Simulation summary

Calculations on Cu3S2Se (P3m1) (at 3 GPa) with PBEsol yield a length of lattice vector a of 3.643 angstrom, a cell parameter along the c axis of 8.992 angstrom, a crystal density of 5.363 g/cm3, an average nearest-neighbor distance of 2.208 angstrom and a Cu-site bond length averaged over the 4 nearest neighbours of 2.240 angstrom.
Calculations on HgO (P3221) (-1.5% equibiaxial strain in (0001)) with PBE+D3(BJ) yield a length of lattice vector a of 3.594 angstrom, a cell parameter along the c axis of 8.915 angstrom, a crystal density of 10.82 g/cm3, an average nearest-neighbor distance of 2.074 angstrom, a shortest O nearest-neighbour distance of 2.074 angstrom and a largest O–ligand distance in the first coordination shell of 2.074 angstrom. When unstrained HgO (P3121) is measured, a = 3.577, c = 8.681 Å (diffraction). When unstrained HgO (trigonal, P3121) is measured, the density is 11.14 g/cm³.
With PBEsol, we obtain for NaCl-type SrTe a length of lattice vector a of 6.607 angstrom, a crystal density of 4.957 g/cm3, an average nearest-neighbor distance of 3.303 angstrom, a shortest Te nearest-neighbour distance of 3.303 angstrom and a largest Te–ligand distance in the first coordination shell of 3.303 angstrom. Measurements on SrTe (Fm-3m) find a = 6.66 Å (cF8) and a density of 4.83 g/cm³ (rock-salt).
Calculations on PbCdTe2 (P3m1) (at 0.5 GPa) with LDA yield a length of lattice vector a of 4.475 angstrom, a cell parameter along the c axis of 8.557 angstrom, a crystal density of 6.433 g/cm3, an average nearest-neighbor distance of 2.822 angstrom, a shortest Te nearest-neighbour distance of 2.738 angstrom and a largest Te–ligand distance in the first coordination shell of 3.006 angstrom.
Calculations on Na4CuPdF8 (P-1) (+2.4% equibiaxial strain in (001)) with r2SCAN yield a length of lattice vector a of 3.368 angstrom, a lattice constant b of 5.880 angstrom, a cell parameter along the c axis of 9.087 angstrom, a crystal density of 3.832 g/cm3, an average nearest-neighbor distance of 2.045 angstrom and a shortest F nearest-neighbour distance of 1.888 angstrom.
Calculations on beta-quartz GeO2 (at 4 GPa) with PBEsol yield a length of lattice vector a of 5.264 angstrom, a crystal density of 3.683 g/cm3 and a relative volume change of -4.261 %. As measured, GeO2 (α) at ambient pressure has a density of 6.239 g/cm³.
Calculations on Fe2AlB2 MAB phase with PBE yield a length of lattice vector a of 2.915 angstrom, a lattice constant b of 11.02 angstrom, a cell parameter along the c axis of 2.853 angstrom, a crystal density of 5.809 g/cm3 and an average nearest-neighbor distance of 2.011 angstrom. When Fe2AlB2 (Cmmm) is measured, a = 2.923, b = 11.027, c = 2.865 Å (powder XRD, on the paper's own axes).
Calculations on Ti2TaWCo8 (R3m) (+2% equibiaxial strain in (0001)) with PBE yield a length of lattice vector a of 4.795 angstrom, a cell parameter along the c axis of 22.73 angstrom, a crystal density of 10.26 g/cm3, an average nearest-neighbor distance of 2.464 angstrom, a shortest Ta nearest-neighbour distance of 2.747 angstrom and a largest Ta–ligand distance in the first coordination shell of 2.958 angstrom.
With PBE, we obtain for ordered W0.5Mo0.5N (P-3m1) (at 8 GPa) a length of lattice vector a of 2.832 angstrom, a cell parameter along the c axis of 5.718 angstrom, a crystal density of 12.87 g/cm3, an average nearest-neighbor distance of 2.169 angstrom, a shortest Mo nearest-neighbour distance of 2.177 angstrom and a largest Mo–ligand distance in the first coordination shell of 2.177 angstrom.
With PBE, we obtain for HfTi3Si3Ge (Pm) (uniaxial strain ε = +1% along [001]) a length of lattice vector a of 5.097 angstrom, a lattice constant b of 3.694 angstrom, a cell parameter along the c axis of 6.758 angstrom, a crystal density of 6.250 g/cm3, an average nearest-neighbor distance of 2.536 angstrom and a shortest Si nearest-neighbour distance of 2.416 angstrom.
Calculations on BaZn2Sn2 (P4/nmm) (+2% equibiaxial strain in (001)) with PBEsol yield a length of lattice vector a of 4.828 angstrom, a cell parameter along the c axis of 10.90 angstrom, a crystal density of 6.605 g/cm3, an average nearest-neighbor distance of 2.888 angstrom, a shortest Zn nearest-neighbour distance of 2.649 angstrom and a largest Zn–ligand distance in the first coordination shell of 2.812 angstrom. Experiment gives unstrained BaZn2Sn2 (CaBe2Ge2 type, P4/nmm) a density of 6.63 g/cm³ (measured density). Experiment gives unstrained BaZn2Sn2 (P4/nmm) a = 4.69, c = 11.33 Å (diffraction).
Calculations on CuSe (P4/nmm) with PBE+D3(BJ) yield a length of lattice vector a of 3.709 angstrom, a cell parameter along the c axis of 5.238 angstrom, a crystal density of 6.569 g/cm3, an average nearest-neighbor distance of 2.425 angstrom, a shortest Cu nearest-neighbour distance of 2.425 angstrom and a largest Cu–ligand distance in the first coordination shell of 2.622 angstrom. Experimentally, CuSe (P63/mmc) has a density of 5.99 g/cm³ (298 K).
Calculations on PtGe2 (Pnnm) (+0.5% equibiaxial strain in (100)) with PBE yield a length of lattice vector a of 5.800 angstrom, a lattice constant b of 6.313 angstrom, a cell parameter along the c axis of 2.995 angstrom, a crystal density of 10.31 g/cm3, an average nearest-neighbor distance of 2.535 angstrom and a shortest Pt nearest-neighbour distance of 2.535 angstrom. When PtGe2 (Pnnm) is measured, a = 5.779, b = 6.197, c = 2.914 Å (diffraction, on the paper's own axes).
With PBE, we obtain for shandite-type Co3Sn2S2 (-1% equibiaxial strain in (0001)) a length of lattice vector a of 5.334 angstrom, a cell parameter along the c axis of 13.24 angstrom, a crystal density of 7.300 g/cm3, an average nearest-neighbor distance of 2.312 angstrom, a shortest Sn nearest-neighbour distance of 2.667 angstrom and a largest Sn–ligand distance in the first coordination shell of 2.893 angstrom. As measured, unstrained Co3Sn2S2 (R-3m) has a = 5.372, c = 13.197 Å (powder neutron diffraction at room temperature). As measured, unstrained Co3Sn2S2 (rhombohedral, R-3m) has a density of 7.23 g/cm³ (calculated from lattice parameters).
With PBE, we obtain for face-centered cubic Cu a length of lattice vector a of 3.637 angstrom, a crystal density of 8.773 g/cm3 and an average nearest-neighbor distance of 2.572 angstrom. Measurements on Cu (Fm-3m) find a = 3.615 Å (291 K, X-ray diffraction) and a density of 8.95 g/cm³ (300 K).
With PBE, we obtain for La2CoSnO6 (Fm-3m) (remark: doubtful: the run may have ended in a false, metastable or unconverged electronic or spin state) a length of lattice vector a of 8.054 angstrom, a crystal density of 7.010 g/cm3, an average nearest-neighbor distance of 2.172 angstrom, a shortest Co nearest-neighbour distance of 2.000 angstrom and a largest Co–ligand distance in the first coordination shell of 2.000 angstrom.
With PBEsol, we obtain for Zn4S3O (Cm) (-1.2% equibiaxial strain in (010)) a length of lattice vector a of 13.30 angstrom, a lattice constant b of 3.709 angstrom, a cell parameter along the c axis of 6.215 angstrom, a crystal density of 4.573 g/cm3, an average nearest-neighbor distance of 2.142 angstrom and a shortest O nearest-neighbour distance of 1.995 angstrom.
Calculations on Ga2Al2N3P (Cm) with PBE yield a length of lattice vector a of 12.34 angstrom, a lattice constant b of 3.356 angstrom, a cell parameter along the c axis of 5.800 angstrom, a crystal density of 4.121 g/cm3, an average nearest-neighbor distance of 1.989 angstrom and an interaxial angle β in the conventional cell of 116.6 deg.
With PBEsol, we obtain for La2AgCuSi2 (P-6m2) (uniaxial strain ε = +0.8% along [0001]) a length of lattice vector a of 4.236 angstrom, a cell parameter along the c axis of 8.469 angstrom, a crystal density of 6.378 g/cm3, an average nearest-neighbor distance of 2.692 angstrom, a shortest Si nearest-neighbour distance of 2.445 angstrom and a largest Si–ligand distance in the first coordination shell of 2.445 angstrom.
Calculations on CoPtNi2Si4 (Pm) (uniaxial strain ε = +1.6% along [100]) with PBE yield a length of lattice vector a of 5.320 angstrom, a lattice constant b of 3.337 angstrom, a cell parameter along the c axis of 5.832 angstrom, a crystal density of 7.761 g/cm3, an average nearest-neighbor distance of 2.316 angstrom and a shortest Pt nearest-neighbour distance of 2.378 angstrom.
Calculations on WTi3O8 (Cmmm) with PBEsol yield a length of lattice vector a of 6.540 angstrom, a lattice constant b of 6.656 angstrom, a cell parameter along the c axis of 5.857 angstrom, a crystal density of 5.932 g/cm3 and an average nearest-neighbor distance of 1.949 angstrom.
With PBE, we obtain for KFeCr2O8 (C2/m) a length of lattice vector a of 8.945 angstrom, a lattice constant b of 5.529 angstrom, a cell parameter along the c axis of 7.835 angstrom, a crystal density of 2.806 g/cm3, an average nearest-neighbor distance of 1.782 angstrom and an interaxial angle β in the conventional cell of 93.03 deg.
With PBE, we obtain for La3CeO4 (Amm2) (at 15 GPa) a length of lattice vector a of 3.789 angstrom, a lattice constant b of 7.571 angstrom, a cell parameter along the c axis of 10.80 angstrom, a crystal density of 6.654 g/cm3, an average nearest-neighbor distance of 2.283 angstrom and a La-site bond length averaged over the 4 nearest neighbours of 2.370 angstrom.
Calculations on CoNiGeSi (Pm) with PBE yield a length of lattice vector a of 5.277 angstrom, a lattice constant b of 3.287 angstrom, a cell parameter along the c axis of 5.880 angstrom, a crystal density of 7.108 g/cm3, an average nearest-neighbor distance of 2.308 angstrom and an interaxial angle β in the conventional cell of 90.16 deg.
Calculations on BaSrTi2O6 (Amm2) (uniaxial strain ε = +0.75% along [001]) with PBE yield a length of lattice vector a of 3.952 angstrom, a lattice constant b of 7.905 angstrom, a cell parameter along the c axis of 8.316 angstrom, a crystal density of 5.327 g/cm3, an average nearest-neighbor distance of 2.070 angstrom and a shortest Sr nearest-neighbour distance of 2.676 angstrom.
With r2SCAN, we obtain for InGa4AlSb6 (Cm) (+3% equibiaxial strain in (001)) a length of lattice vector a of 15.01 angstrom, a lattice constant b of 4.534 angstrom, a cell parameter along the c axis of 12.18 angstrom, a crystal density of 5.117 g/cm3, an average nearest-neighbor distance of 2.697 angstrom and a shortest Sb nearest-neighbour distance of 2.669 angstrom.
With PBEsol, we obtain for Al2InGa3Sb6 (P31m) a length of lattice vector a of 7.565 angstrom, a cell parameter along the c axis of 7.208 angstrom, a crystal density of 5.153 g/cm3, an average nearest-neighbor distance of 2.667 angstrom, a shortest Sb nearest-neighbour distance of 2.647 angstrom and a largest Sb–ligand distance in the first coordination shell of 2.815 angstrom.
Calculations on CuO (P42/mmc) (-4.5% equibiaxial strain in (001)) with PBE yield a length of lattice vector a of 2.813 angstrom, a cell parameter along the c axis of 5.344 angstrom, a crystal density of 6.248 g/cm3, an average nearest-neighbor distance of 1.940 angstrom, a shortest Cu nearest-neighbour distance of 1.940 angstrom and a largest Cu–ligand distance in the first coordination shell of 1.940 angstrom. As measured, unstrained CuO (C2/c) has a density of 6.48 g/cm³.
Calculations on Sn3Si4Ge7 (R3m) with PBE yield a length of lattice vector a of 4.145 angstrom, a cell parameter along the c axis of 71.20 angstrom, a crystal density of 4.595 g/cm3, an average nearest-neighbor distance of 2.476 angstrom, a shortest Ge nearest-neighbour distance of 2.412 angstrom and a largest Ge–ligand distance in the first coordination shell of 2.683 angstrom.
With PBE+U, we obtain for CaBi2V2O9 (Aea2) a length of lattice vector a of 5.459 angstrom, a lattice constant b of 23.76 angstrom and a cell parameter along the c axis of 5.576 angstrom.
With rev-vdW-DF2, we obtain for GeTiO3 (R-3) a length of lattice vector a of 5.012 angstrom, a cell parameter along the c axis of 19.53 angstrom, a crystal density of 3.951 g/cm3 and an average nearest-neighbor distance of 1.923 angstrom.
Calculations on ordered GaP0.6As0.4 (R3m) (+1.2% equibiaxial strain in (0001)) with PBE yield a length of lattice vector a of 4.007 angstrom, a cell parameter along the c axis of 48.28 angstrom, a crystal density of 4.388 g/cm3, an average nearest-neighbor distance of 2.412 angstrom, a shortest P nearest-neighbour distance of 2.386 angstrom and a largest P–ligand distance in the first coordination shell of 2.434 angstrom.